ScCu<sub>4</sub>In (No. 216) was studied in r²SCAN, where its modulus of rigidity (Hill average) equals 66.87 GPa, its E<sub>VRH</sub> equals 170.5 GPa, its elastic constant C<sub>11</sub> equals 199.9 GPa, its elastic constant C<sub>12</sub> equals 89.16 GPa, its elastic constant C<sub>44</sub> equals 75.87 GPa and its Poisson's ratio (Voigt–Reuss–Hill average) equals 0.275.

Within GGA-PBEsol, BaSrZn<sub>2</sub>SiGa (No. 156) is found to have a modulus of rigidity (Hill average) of 24.45 GPa, an E<sub>VRH</sub> of 62.20 GPa, an elastic constant C<sub>11</sub> of 86.26 GPa, an elastic constant C<sub>12</sub> of 39.34 GPa, an elastic constant C<sub>13</sub> of 26.80 GPa and an elastic constant C<sub>33</sub> of 61.08 GPa.

Within r²SCAN, cristobalite-type BPO<sub>4</sub> is found to have a modulus of rigidity (Hill average) of 65.65 GPa, an E<sub>VRH</sub> of 146.7 GPa, an elastic constant C<sub>11</sub> of 159.0 GPa, an elastic constant C<sub>12</sub> of -39.78 GPa and an elastic constant C<sub>13</sub> of 50.38 GPa.

Within MACE-MPA-0+D3(BJ) (machine-learned potential), Ga<sub>2</sub>Se<sub>2</sub>S<sub>3</sub> (No. 12) is found to have a modulus of rigidity (Hill average) of 15.06 GPa, an E<sub>VRH</sub> of 38.35 GPa, a maximum zone-centre vibrational frequency of the computational cell of 329.7 cm⁻¹ and a Poisson's ratio (Voigt–Reuss–Hill average) of 0.274.

BaTeSe2 (P4mm) was studied in WC, where its modulus of rigidity (Hill average) equals 21.23 GPa, its E<sub>VRH</sub> equals 54.53 GPa, its elastic constant C<sub>11</sub> equals 117.7 GPa, its elastic constant C<sub>12</sub> equals 32.28 GPa, its elastic constant C<sub>13</sub> equals 12.24 GPa and its elastic constant C<sub>33</sub> equals 58.60 GPa.

NbMo<sub>3</sub> (No. 225) was studied in MACE-MPA-0 (machine-learned potential), where its modulus of rigidity (Hill average) equals 101.9 GPa, its E<sub>VRH</sub> equals 274.6 GPa, its elastic constant C<sub>11</sub> equals 531.1 GPa, its elastic constant C<sub>12</sub> equals 182.3 GPa, its elastic constant C<sub>44</sub> equals 70.05 GPa and its Poisson's ratio (Voigt–Reuss–Hill average) equals 0.347.

LuMgNO (No. 123) was studied in PET-OMat-S (machine-learned potential), where its modulus of rigidity (Hill average) equals 123.3 GPa, its E<sub>VRH</sub> equals 294.0 GPa, its elastic constant C<sub>11</sub> equals 313.5 GPa, its elastic constant C<sub>12</sub> equals 56.33 GPa, its elastic constant C<sub>13</sub> equals 84.70 GPa and its elastic constant C<sub>33</sub> equals 360.1 GPa.

IrF3 (R-3c) was studied in GGA-PBEsol, where its modulus of rigidity (Hill average) equals 29.13 GPa, its E<sub>VRH</sub> equals 75.85 GPa, its elastic constant C<sub>11</sub> equals 95.36 GPa, its elastic constant C<sub>12</sub> equals 32.83 GPa, its elastic constant C<sub>13</sub> equals 56.88 GPa and its elastic constant C<sub>33</sub> equals 97.28 GPa.

Within PET-OMat-S (machine-learned potential), Sn<sub>3</sub>Si<sub>6</sub>C (No. 44) is found to have a modulus of rigidity (Hill average) of 40.79 GPa, an E<sub>VRH</sub> of 103.4 GPa, a Poisson's ratio (Voigt–Reuss–Hill average) of 0.267, a calculated Vickers hardness (empirical relation) of 6.160 GPa, a v<sub>L</sub> (polycrystal) of 5.651 km/s and a v<sub>t</sub> (polycrystal) of 3.185 km/s.

Within PET-OMat-S (machine-learned potential), HfV3Al2C2 (P3m1) is found to have a modulus of rigidity (Hill average) of 104.3 GPa, an E<sub>VRH</sub> of 252.4 GPa, an elastic constant C<sub>11</sub> of 268.3 GPa, an elastic constant C<sub>12</sub> of 59.05 GPa, an elastic constant C<sub>13</sub> of 96.89 GPa and an elastic constant C<sub>33</sub> of 267.4 GPa.

Measurements on CoSi (P213) find a C11 of 345.3 GPa (single crystal, 300 K), a C12 of 131.3 GPa (single crystal, 300 K) and a C44 of 115.9 GPa (single crystal, 300 K). B20 CoSi (P213) was studied in GGA-PBEsol, where its modulus of rigidity (Hill average) equals 128.2 GPa, its E<sub>VRH</sub> equals 327.0 GPa, its elastic constant C<sub>11</sub> equals 407.9 GPa, its elastic constant C<sub>12</sub> equals 159.0 GPa, its elastic constant C<sub>44</sub> equals 130.8 GPa and its Poisson's ratio (Voigt–Reuss–Hill average) equals 0.275.

RuCd<sub>2</sub> (No. 123) was studied in HSE, where its modulus of rigidity (Hill average) equals 40.05 GPa, its E<sub>VRH</sub> equals 104.7 GPa, its elastic constant C<sub>11</sub> equals 169.0 GPa, its elastic constant C<sub>12</sub> equals 17.35 GPa, its elastic constant C<sub>13</sub> equals 71.90 GPa and its elastic constant C<sub>33</sub> equals 165.2 GPa.

TaNbCN (No. 25) was studied in PET-OMat-S (machine-learned potential), where its modulus of rigidity (Hill average) equals 185.8 GPa, its E<sub>VRH</sub> equals 462.0 GPa, its Poisson's ratio (Voigt–Reuss–Hill average) equals 0.243, its v<sub>L</sub> (polycrystal) equals 7.062 km/s, its v<sub>t</sub> (polycrystal) equals 4.113 km/s and its θ<sub>D</sub>^el equals 604.7 K.

TaW (P4/nmm) was studied in PET-OMAD-S (machine-learned potential), where its modulus of rigidity (Hill average) equals 75.70 GPa, its E<sub>VRH</sub> equals 204.4 GPa, its elastic constant C<sub>11</sub> equals 335.8 GPa, its elastic constant C<sub>12</sub> equals 185.8 GPa, its elastic constant C<sub>13</sub> equals 174.1 GPa and its elastic constant C<sub>33</sub> equals 307.7 GPa.

InAsS<sub>4</sub> (No. 82) was studied in GGA-PBEsol, where its modulus of rigidity (Hill average) equals 10.51 GPa, its E<sub>VRH</sub> equals 26.40 GPa, its elastic constant C<sub>11</sub> equals 30.00 GPa, its elastic constant C<sub>12</sub> equals 4.46 GPa and its elastic constant C<sub>13</sub> equals 17.86 GPa.

Within MACE-MPA-0 (machine-learned potential), W<sub>6</sub>IrNi (No. 200) is found to have a modulus of rigidity (Hill average) of 114.5 GPa, an E<sub>VRH</sub> of 307.5 GPa, an elastic constant C<sub>11</sub> of 521.5 GPa, an elastic constant C<sub>12</sub> of 228.3 GPa, an elastic constant C<sub>44</sub> of 96.97 GPa and a Poisson's ratio (Voigt–Reuss–Hill average) of 0.343.